Calculated properties

compound, symmetry, system, lab value, method, remark, result
orthorhombic HfZr₂TiO₈, "Amm2, orthorhombic", -, -, vdW-DF, -, volume 12 A^3/atom
2H-copper gallium oxide, -, -, CuGaO2 (R-3m): volume = 11.32 Å³/atom (diffraction), MACE-MPA-0 (machine-learned potential), -, volume 11 A^3/atom
CsCl-type CaHg, "Pm-3m, cubic", -, -, DFT-PBEsol, -, "Drude ħω_p (rms average over x, y and z) 6.410 eV; (ρλ)_avg over directions 10.54 10⁻¹⁶ Ω m²"
tetragonal CZTS, "I-42m, tetragonal", +2.25% equibiaxial strain in (110), -, DFT-PBEsol, -, energy relative to the unstrained structure 8.081 meV atom⁻¹; mean in-plane normal stress in the tension-positive convention 3.026 GPa
rhombohedral Ga₂Al₃P₄As, "R3m, rhombohedral", -, -, GFN1-xTB (tight binding), -, volume 22 A^3/atom
orthorhombic lanthanum cobaltite, "Imma, orthorhombic", spin-paired calculation, LaCoO3 (Pm-3m): volume = 11.15 Å³/atom (diffraction), DFT-PBE, -, volume 11 A^3/atom
orthorhombic InB₇N₈, "Cmm2, orthorhombic", -, -, rev-vdW-DF2, -, cell parameter a 5.334 Å; b lattice parameter 12.87 Å; lattice parameter c 4.588 Å; mass density 3.191 g/cm³; nearest-neighbor distance averaged over all atoms 1.497 Å; minimum first-shell coordination distance d_min of B 1.373 Å
orthorhombic TaNbP₂, "Pmm2, orthorhombic", "38% unlike-species pairs, Pmm2 ordering", -, DFT-r2SCAN, -, mass density 8.800 g/cm³; nearest-neighbor distance averaged over all atoms 2.532 Å; cell parameter a 3.327 Å; b lattice parameter 3.332 Å; lattice parameter c 22.86 Å
orthorhombic GeSi₂O₆, "C222, orthorhombic", at 3 gigapascals, -, SevenNet-0 (machine-learned potential), -, volume 15 A^3/atom
monoclinic LaVAs₂Cl₂, "Pm, monoclinic", -, -, PBE+D3(BJ), -, "mass density 4.691 g/cm³; nearest-neighbor distance averaged over all atoms 2.505 Å; cell parameter a 5.645 Å; b lattice parameter 3.754 Å; lattice parameter c 6.879 Å; ∠(a, c) of the conventional cell 94.61 degrees"
hexagonal BaSb₂, "P6/mmm, hexagonal", -, -, PBE+D3, -, C13 12.20 GPa; C33 40.37 GPa; C44 10.13 GPa; VRH Poisson's ratio 0.361; isotropic aggregate V_P 2.821 km/s; transverse elastic wave velocity in the polycrystal 1.316 km/s
rhombohedral AlBi₂FeO₆, "R3, rhombohedral", -, -, rSCAN, -, maximum local spin moment 4.087 Bohr magnetons
monoclinic La₂LuAlO₆, "C2/m, monoclinic", -1.6% [001] uniaxial strain, -, TPSS, -, harmonic average of the effective mass of holes over crystal directions 1.381 m_0
FeNiBP, Pm, at 2 GPa, -, DFT-PBEsol, -, average DOS within approximately ±0.2 eV of the Fermi level 0.578 states/eV per atom
hexagonal PdNiGe, "P6₃/mmc, hexagonal", -, -, r2SCAN+rVV10, -, average DOS within approximately ±0.2 eV of the Fermi level 0.572 states/eV per atom
trigonal YScAlN₃, "P3m1, trigonal", -, -, DFT-PBEsol, -, E_f -1.6 eV atom⁻¹
Hg3Li, P63/mmc, -, "a = 6.253, c = 4.804 Å (Ni3Sn type, hexagonal)", DFT-PBE, -, "mass density 11.30 g/cm³; nearest-neighbor distance averaged over all atoms 3.021 Å; cell parameter a 6.557 Å; lattice parameter c 4.804 Å; ⟨d_NN⟩ (Li site, 12-fold coordination) 3.150 Å"
trigonal ZrMoN₂, "P3m1, trigonal", -, -, DFT (LDA), doubtful: it includes the strain energy of another functional's geometry, E_f -1.2 eV atom⁻¹
cubic Mo₆PtAl, "Pm-3, cubic", -1% [001] uniaxial strain, -, DFT-PBEsol, -, energy relative to the unstrained structure 2.301 meV atom⁻¹; uniaxial stress (tension positive) -4.693 GPa
W2TiMoO8, Cm, -, -, revTPSS, -, average DOS within approximately ±0.4 eV of the Fermi level 0.294 states/eV per atom
monoclinic SnSi₅N₈, "Pm, monoclinic", using the GeSi₅N₈ cell parameters, -, DFT-r2SCAN, -, "nearest-neighbor distance averaged over all atoms 1.726 Å; ⟨d_NN⟩ (Sn site, 4-fold coordination) 1.948 Å"
rhombohedral ScIn₂GaO₆, "R3, rhombohedral", -2% equibiaxial strain in (0001), -, DFT (LDA), -, energy relative to the unstrained structure 10.56 meV atom⁻¹; mean in-plane normal stress in the tension-positive convention -7.519 GPa
cubic HfO2, Fm-3m, -, HfO2 (phase not stated): smallest direct gap = 5.9 eV, GW (G0W0 from LDA), -, calculated direct band gap 5.713 eV
tetragonal Zn₄P₂S, "P4/mmm, tetragonal", -, -, DFT-r2SCAN, doubtful: it includes the strain energy of another functional's geometry, E_f 0.0 eV atom⁻¹